Crystal & Space group & Functional & Remark & Volume [Å³ per atom] & measured \\
\hline
Pd$_{6}$Sc$_{3}$Lu$_{2}$Y & Immm, #71 & PET-MAD-S 1.6 (machine-learned potential) & - & 19.2 & - \\
AlTi$_{4}$C$_{2}$O & Amm2, #38 & DFT-r2SCAN & - & 11.9 & - \\
CsIO$_{3}$ & Pmn2$_{1}$, #31 & DFT-HSE06 & - & 21.3 & CsIO3 (R3m): volume 20.37 Å³/atom (296 K, diffraction) \\
HfCu$_{2}$Se$_{3}$ & P2$_{1}$/m, #11 & r2SCAN+D3(BJ)-ATM & - & 21.6 & - \\
Hg$_{3}$MgTe$_{4}$ & R3m, #160 & DFT-PBEsol & - & 34.2 & - \\
Bi$_{2}$In$_{6}$Ni & P$\bar{6}$2m, #189 & PET-OMat-S (machine-learned potential) & - & 26.7 & - \\
TiAgIn & P63/mmc & DFT-PBEsol & - & 18.1 & - \\
In$_{2}$ZnS$_{4}$ & P6$_{3}$mc, #186 & r2SCAN+D3(BJ) & - & 22.7 & volume 22.63 Å³/atom (diffraction) \\
Co$_{2}$TiSc & Fm$\bar{3}$m, #225 & DFT-r2SCAN & doubtful & 14.4 & - \\
HfZr2S3Te3 & P1 & rVV10 & - & 27.4 & - \\
Sc4Pd2Al & R-3m & DFT-r2SCAN & - & 20.1 & - \\
Co$_{6}$NbTi$_{5}$ & Immm, #71 & DFT-PBEsol & - & 12.7 & - \\